We ran DFT-HSE06 on NiAlAs (space group F-43m) and found that its wavenumber of the lowest-lying optical phonon at the Brillouin zone centre (negative if imaginary) is 206.2 cm⁻¹.
When Hf2MgN (space group Cmcm) is calculated with mBEEF, the computed Eg is 0.00 eV.
We ran DFT-r2SCAN on Mg3Nb2O8 (space group C2/m) and found that its formation enthalpy is -2.95 eV atom⁻¹.
We ran DFT-HSE06 on InAl2P3 (space group Immm) and found that its computed Eg is 0.00 eV.
When NbPd2P2 (space group P-3m1) is calculated with DFT-HSE06, the density of states N(E) averaged over approximately EF ± 0.2 eV is 0.408 states/eV per atom.
We ran DFT-HSE06 on ZrMo2B2 (space group I4/mmm) (lattice fixed to that of ZrV2B2) and found that its density of states N(E) averaged over approximately EF ± 0.2 eV is 0.217 states/eV per atom.
We ran DFT-PBEsol on Y3InN (space group Pm-3m) (ε_biax = +0.75% in the (001) plane) and found that its computed Eg is 0.00 eV.
When MnFeNi (space group Imm2) is calculated with SevenNet-0 (machine-learned potential), the arithmetic mean of the Voigt and Reuss shear moduli is 56.51 GPa, the Young's modulus (Voigt–Reuss–Hill average) is 148.4 GPa, the isotropic Poisson ratio (VRH) is 0.313, the longitudinal sound velocity vl (polycrystalline) is 4.943 km s⁻¹, the S-wave velocity of the polycrystalline material is 2.579 km s⁻¹ and the ΘD (elastic) is 385.8 K. Experimentally, MnFeNi (alloy, Fm-3m) has a shear modulus of 76.1 GPa (293 K).